As measured, Mg0.5Zn0.5O (alloy, P63mc) has a band gap of 4.5 eV (film).
Q: What does HSE06@PBE give for ordered Mg0.5Zn0.5O [#166] ([0001] axis strained uniaxially by -3%)?
A: The calculated smallest direct gap is 4.914 eV.

Task: estimate the HSE06@PBE result for Hf2SnO6 [C2].
Answer: calculated smallest direct gap 5.363 eV